Benchmark for spinel MnO2

Lattice constant a
- calculated, PBEsol: 8.02 Å
- calculated, PBE: 8.132 Å
- experiment: 8.04 Å (λ (spinel))
- experiment: 8.029 Å (spinel (λ))
- experiment: 8.03 Å (λ, powder, X-ray diffraction)
- experiment: 8.041 Å (λ (spinel type), Li removed by acid leaching)

Highest zone-center phonon (calculated without LO-TO splitting)
- calculated, r2SCAN+U: 645 cm⁻¹
- experiment: 640 cm⁻¹ (lambda, delithiated spinel, powder, ex situ Raman mapping)

Curie-Weiss temperature
- calculated, r2SCAN+U: 93 K
- experiment: -104 K (λ (spinel type), Li removed by acid leaching)